Computed values

Q: What does DFT-r2SCAN give for the Zr-Ta-Fe compound ZrTaFe2 [Fm-3m]?
A: The highest spin moment in any atom-centred sphere is 1.56 μ_B.

Task: estimate the r2SCAN+rVV10 result for Y6Sn2BiSe3 (yttrium tin bismuth selenide) [C2/m].
Answer: density of states at the Fermi level with spin-orbit coupling 0.22 per eV per atom

Task: estimate the DFT-r2SCAN result for NiSbTe [P21/c].
Answer: mean imaginary dielectric constant ε₂ due to interband transitions at wavelengths of 800 to 2500 nm 28

Q: What does r2SCAN+U give for NaMn2Mo2O10H3 [C2/m]?
A: The energy offset ΔE to the next same-spin valence band is 0.24 eV.

Task: estimate the DFT-r2SCAN result for Fr2AgInF6 (francium silver indium fluoride) [Fm-3m].
Answer: band gap pressure coefficient -45.7 meV/GPa, computed change in band gap per unit volumetric strain 2.15 eV, computed aV (lowest direct gap) 2.14 eV and B 47.0 GPa

Task: estimate the DFT-HSE06 result for brezinaite (Cr3S4) [C2/m].
Answer: smallest principal electron effective mass 0.51 m₀, density of states effective mass for electrons 2.0 m₀, NC (300 K) 7.1e+19 cm^-3, hole effective mass 0.70 m₀, mh* in the lightest direction 0.41 m₀ and largest eigenvalue of the hole effective mass tensor 1.3 m₀

Q: What does r2SCAN+SOC give for SrBiAlS4 (strontium bismuth aluminum sulfide) [P21/m]?
A: The spin-splitting energy ΔE (VB) is 0.00 meV, the spin-splitting coefficient αVB is 0.00 eV Å, the conduction-electron spin splitting is 0.00 meV and the spin-splitting parameter α of the conduction band is 0.00 eV Å.

Task: estimate the r2SCAN+rVV10 result for ordered Cs0.5Li0.5CdCl3 [C2/c].
Answer: magnitude of CQ(Li) 0.033 MHz, highest pure quadrupole resonance frequency of lithium 0.017 MHz, electric field gradient (EFG) Vzz at cadmium nuclei 9.35 ×10²¹ V/m² and EFG asymmetry parameter η at the Cd site 0.36

Q: What does DFT-r2SCAN give for V4SnC2P [P-6m2]?
A: The average net Bader charge per V atom is 1.31 e, the average net Bader charge per Sn atom is -0.58 e, the average net Bader charge per C atom is -1.78 e and the average net Bader charge per P atom is -1.09 e.

Q: What does DFT-r2SCAN give for the Hf-Mo-Al compound HfMoAl [Pnma]?
A: The optical dielectric constant (real part, 633 nm) is 3.9 and the imaginary permittivity ε″ at 633 nm is 24.

Q: What does r2SCAN+rVV10 give for PbInBrF2 [P21/m]?
A: The ΔEf is -1.79 eV/atom.

Q: What does DFT-r2SCAN give for the V-Mn-Fe compound V6MnFe5 [Immm]?
A: The magnetic moment at the Mn site is 2.82 μ_B.

Q: What does r2SCAN+rVV10 give for SnSbTe3 [P21/m]?
A: The elastic stiffness C44 is 10.8 GPa, the elastic stiffness C55 is 8.7 GPa, the elastic stiffness C66 is 11.7 GPa, the elastic stiffness C15 is -1.0 GPa, the elastic stiffness C25 is 2.5 GPa and the elastic stiffness C35 is 0.7 GPa.

Q: What does r2SCAN+U give for BaMn2AmO5 (barium manganese americium oxide) [P4/mmm]?
A: The magnetic moment at the Am site is 5.51 μ_B.

Task: estimate the DFT-r2SCAN result for ordered Ba1.5Ca0.5Sn [Ibam].
Answer: nearest-neighbour bond length d(Ca–Sn) 3.29 Å and nearest-neighbour bond length d(Ba–Sn) 3.47 Å

Task: estimate the r2SCAN+rVV10 result for cubic CsPbCl3.
Answer: elastic stiffness C11 63.1 GPa, elastic stiffness C12 8.4 GPa and elastic stiffness C44 5.4 GPa
Experiment gives it a C44 of 5.04 GPa (by ultrasound).